{"formula": "PtPdSi", "sg": "No. 129", "xc": "HSE06", "volume [Å³ per atom]": 15}
{"formula": "MoWGe4", "sg": "Cmmm", "case": "1 + 1 superlattice", "xc": "PET-OMat-S (machine-learned potential)", "volume [Å³ per atom]": 15}
{"formula": "YCaSeS", "sg": "No. 123", "case": "3/3 superlattice", "xc": "MACE-MPA-0 (machine-learned potential)", "volume [Å³ per atom]": 23}
{"formula": "Co2SiGe", "sg": "C2/m", "case": "2 + 2 superlattice", "xc": "PBEsol", "volume [Å³ per atom]": 12}
{"formula": "Zn4EuBaSi3Ge", "sg": "No. 8", "case": "2/2 superlattice", "xc": "MACE-MPA-0 (machine-learned potential)", "volume [Å³ per atom]": 20}
{"formula": "InAlB4", "sg": "No. 51", "case": "2/2 superlattice", "xc": "r2SCAN", "volume [Å³ per atom]": 10}
{"formula": "Zn4CuCaBaGe3", "sg": "No. 25", "case": "1/1 superlattice", "xc": "PBEsol", "volume [Å³ per atom]": 19}
{"formula": "hexagonal CdTe", "xc": "Stillinger-Weber (force field)", "volume [Å³ per atom]": 34, "experimental value": "CdTe (F-43m): volume = 34.01 Å³/atom (diffraction)"}
{"formula": "AlSe", "sg": "I4/mmm", "xc": "PBEsol", "volume [Å³ per atom]": 20}
{"formula": "BiNbTi", "sg": "No. 129", "xc": "SevenNet-0 (machine-learned potential)", "volume [Å³ per atom]": 20}
{"formula": "CdAgNaSeS", "sg": "No. 156", "case": "1/1 superlattice", "xc": "HSE06", "volume [Å³ per atom]": 23}
{"formula": "PdNb2", "sg": "No. 140", "xc": "SevenNet-l3i5 (machine-learned potential)", "volume [Å³ per atom]": 18}
{"formula": "Cd2BeSSe2", "sg": "No. 44", "xc": "r2SCAN", "volume [Å³ per atom]": 23}
{"formula": "WFePt2", "sg": "P4/mmm", "xc": "EAM (force field)", "volume [Å³ per atom]": 15}
{"formula": "rock salt YN", "xc": "PBEsol", "volume [Å³ per atom]": 14, "experimental value": "volume = 14.65 Å³/atom (diffraction)"}
{"formula": "TiTa", "sg": "No. 221", "case": "1/1 superlattice", "xc": "rSCAN", "volume [Å³ per atom]": 17}
{"formula": "GaKS2", "sg": "No. 5", "xc": "PBEsol", "volume [Å³ per atom]": 30}
{"formula": "D022 Al3Nb", "xc": "r2SCAN", "volume [Å³ per atom]": 16}
{"formula": "GaInSeS", "sg": "P3m1", "xc": "rev-vdW-DF2", "volume [Å³ per atom]": 26}
{"formula": "Ga7MgCaSr", "sg": "No. 25", "case": "1/1 superlattice", "xc": "PBEsol", "volume [Å³ per atom]": 21}
{"formula": "Ba2AgIrS4", "sg": "C2/m", "case": "1 + 1 superlattice", "xc": "PBEsol", "volume [Å³ per atom]": 25}
{"formula": "AlRbAs", "sg": "No. 12", "xc": "HSE06", "volume [Å³ per atom]": 28}
{"formula": "Na4SiGeO6", "sg": "No. 8", "case": "2/2 superlattice", "xc": "r²SCAN+rVV10", "volume [Å³ per atom]": 13}
{"formula": "In2Au2Sb", "sg": "No. 164", "xc": "PET-MAD-S 1.6 (machine-learned potential)", "volume [Å³ per atom]": 24}